Simulation summary

compound; symmetry; case; theory; remark; mean atomic volume [Å³/atom]; experiment
rhombohedral LaFeO3; R-3c; -4.5% biaxial strain in the (0001) plane; CHGNet 0.3.0 (machine-learned potential); -; 11.9; unstrained LaFeO3 (Pnma): volume = 12.11 Å³/atom (diffraction)
cubic double perovskite Cs₂NaBiF₆; -; -; GGA-PBE; -; 20.4; volume = 19.40 Å³/atom (diffraction)
Co3 Ni2 Si10; Immm, no. 71; -; GFN1-xTB (tight binding); -; 14.1; -
Ge3 Ni3 Pd1 Si1; Pm, no. 6; +3.6% strain applied along the [100] axis; MACE-MPA-0 (machine-learned potential); -; 14.0; -
Bi1 Ga2 La1 O6; P4/mmm, no. 123; at p = 9 GPa; GGA-PBE; -; 11.4; -
Nb1 V2 W3; Cmmm, no. 65; -; SevenNet-l3i5 (machine-learned potential); -; 15.6; -
Li2TaNbO6; R3; R3 order with 70% unlike pairs; LDA; -; 10.2; -
HfMoN2; P-3m1; -; GGA-PBE; -; 11.0; -
B2 AlRu; Pm3̄m, no. 221; -; revPBE; -; 13.7; volume = 13.39 Å³/atom (diffraction)
Ti4Si3Ge; P2/m; +1.2% biaxial strain in the (001) plane; PET-OMat-S (machine-learned potential); -; 15.3; -
O6 Pb1 Sr1 Ti2; Imm2, no. 44; -; r²SCAN; -; 12.3; -
As2 Co1 Mn1 Sb2; Pm, no. 6; at p = 16 GPa; PET-OMat-S (machine-learned potential); -; 16.2; -
ordered Sr₀.₅Ca₀.₅TiO₃; P4/mmm, no. 123; -; GGA-PBEsol; -; 11.6; -
As1 F2 K1 Pb2; P6̄m2, no. 187; at p = 2 GPa; GGA-PBEsol; -; 21.9; -
Hf2ZrGeSi2N8; C2; -1% uniaxial strain along [010]; GGA-PBEsol; -; 11.9; -
ordered Si₃.₅Ge₀.₅C₃; R3m, no. 160; at p = 4 GPa; rev-vdW-DF2; -; 11.7; -
Cu1 O3 Sn1; C2/m, no. 12; -; SevenNet-l3i5 (machine-learned potential); -; 13.4; -
LaLuSc2O6; I-42m; -; r²SCAN; -; 12.6; -
RbN2; I4/mmm; -0.75% biaxial strain in the (100) plane; LDA; -; 19.3; -
delta-Ga₂O₃; -; -; GGA-PBEsol; -; 10.0; Ga2O3 (C2/m): volume = 10.44 Å³/atom (273 K, diffraction)
ordered PbHf₀.₅Ti₀.₅O₃; P4/mmm, no. 123; at p = 10 GPa; GGA-PBEsol; -; 12.4; -
Ni1 Si1; Fm3̄m, no. 225; -; r²SCAN; -; 13.0; Ni1 Si1 (Pnma): volume = 12.10 Å³/atom (diffraction)
ordered Hf₀.₂₅Zr₀.₅Ti₀.₂₅O₂; Cm, no. 8; -; GGA-PBEsol; -; 13.4; -
Ge1 Pd3; Pm3̄m, no. 221; -; GGA-PBE; -; 15.2; -
ordered In₀.₅Ga₀.₅N; P4̄m2, no. 115; -; PET-OMat-S (machine-learned potential); -; 13.8; -
Mo; Im3̄m, no. 229; at p = 2 GPa; PET-OMat-S (machine-learned potential); -; 15.7; Mo (Im-3m) at ambient pressure: volume = 15.57 Å³/atom (diffraction)
Al1 As3 Ga2; Imm2, no. 44; -; PET-OMat-S (machine-learned potential); -; 23.7; -
Ge4 Ni3 Ru5; Pmm2, no. 25; -; SevenNet-l3i5 (machine-learned potential); -; 13.4; -
MgCo7O8; P3m1; -0.75% uniaxial strain along [0001]; rigid-ion Morse (force field); not the ground state; 12.0; -
Mn3 N1 Sn1; R3̄m, no. 166; +1.5% (0001) biaxial strain; GGA-PBE; -; 12.9; -
Fe1 Ga4 La2 Ni1; Amm2, no. 38; +2.4% (001) biaxial strain; PET-OMat-S (machine-learned potential); -; 20.9; -
ordered NbWSe₂.₅Te₁.₅; P3m1, no. 156; +1% (0001) biaxial strain; rev-vdW-DF2; -; 23.4; -